Calculations on the (20$\bar{1}$) face of calcium metavanadate (CaV$_{2}$O$_{6}$) (space group #12) with r2SCAN yield a specific surface energy of 0.44 J/m2.

Calculations on PbMn$_{2}$O$_{6}$ (space group #162) with HSE06 (remark: without scattering by spins) yield an a-axis lattice thermal conductivity at 300 K (BTE, HSE06) of 20.04 W/mK, a κ$_{L}$ along b at 300 K (BTE, HSE06) of 20.04 W/mK, a lattice thermal conductivity along the c axis at 300 K (BTE, HSE06) of 17.09 W/mK, an average isotopically pure lattice thermal conductivity at 300 K (BTE, HSE06) of 19.13 W/mK and a BTE-calculated κ$_{latt}$ in the direction of easiest heat flow at 300 K (DFT-HSE06) of 20.04 W/mK.

Calculations on NbMoB$_{2}$ (space group #38) with r2SCAN yield a total magnetic moment per atom of 0.00 Bohr magnetons per atom.

With r2SCAN, we obtain for rutile (titanium dioxide) a cell volume per atom of 10.4 Å^3/atom. Experiment gives it a volume of 10.39 Å³/atom (diffraction).

With Boltzmann equation in r2SCAN, we obtain for Na$_{2}$MgSiO$_{4}$ (space group #7) a fraction of the phonon thermal conductivity carried by interband tunneling at 300 K (r2SCAN BTE) of 8.29 %, a κ$_{L}$,max/κ$_{L}$,min at 300 K (r2SCAN, BTE) of 1.48, a minimum principal component of κ$_{ph}$(300 K) from the BTE at the r²SCAN level of 5.01 W/mK, a r2SCAN Boltzmann-equation mean phonon linewidth relative to frequency at 300 K of 2.20 % and a direction-averaged lattice contribution to the thermal conductivity at 300 K from Boltzmann transport theory at the r2SCAN level of 6.06 W/mK.

Calculations on tetragonal zinc orthotitanate with at 0 K, r2SCAN+rVV10 yield a maximum r$_{ij}$^S of 0.25 pm/V, a maximum n³r (clamped) of 2.7 pm/V and a maximum clamped electro-optic figure of merit n³r/ε (ε along the field) of 0.14 pm/V.

With HSE06, we obtain for Sr$_{2}$SnS$_{4}$ (space group #62) a cell volume per atom of 30.7 Å^3/atom. Experimentally, Sr2SnS4 (Ama2) has a volume of 26.61 Å³/atom (diffraction).

Calculations on Mg4TeSe3 (space group R3m) with an optimally tuned hybrid with spin-orbit coupling yield a calculated band gap of 3.13 eV.

With r2SCAN+U, we obtain for double perovskite Sr$_{2}$FeSbO$_{6}$ (space group #14) a cell volume per atom of 12.5 Å^3/atom.

Calculations on Ag$_{2}$CdSnTe$_{4}$ (space group #82) with r2SCAN+rVV10 yield a modulus of rigidity of 13 GPa and a modulus of elasticity in tension of 35 GPa.

Calculations on Ce$_{6}$ScO$_{12}$ (space group #148) with r2SCAN (remark: the magnetic order is undecided) yield a maximum local magnetic moment of 0.48 μ_B, a saturation magnetic polarisation J$_{s}$ of 0.12 T and a ferromagnetic stabilization energy relative to the lowest competing magnetic order of 4 meV per magnetic atom.

With r2SCAN, we obtain for the (331) AgCd$_{7}$ surface (space group #225) a specific surface energy of 0.53 J/m2.